crystal, symmetry, functional, result, experiment
CaZn2As2, P-3m1, DFT-PBEsol, cell parameter a 4.126 Å; lattice parameter c 6.920 Å; theoretical density 5.220 g/cc; mean distance to the closest neighbouring atom 2.598 Å, "a = 4.162, c = 7.01 Å (CaAl2Si2 type, X-ray diffraction), density 5.06 g/cm³ (CaAl2Si2 type, X-ray density, X-ray diffraction)"
ordered Ga0.5Al1.5O3, R3, PBE0@PBE, calculated band gap 7.39 eV, "Ga0.5Al1.5O3 (alloy, R-3c): band gap 7.88 eV (film, XPS energy-loss onset)"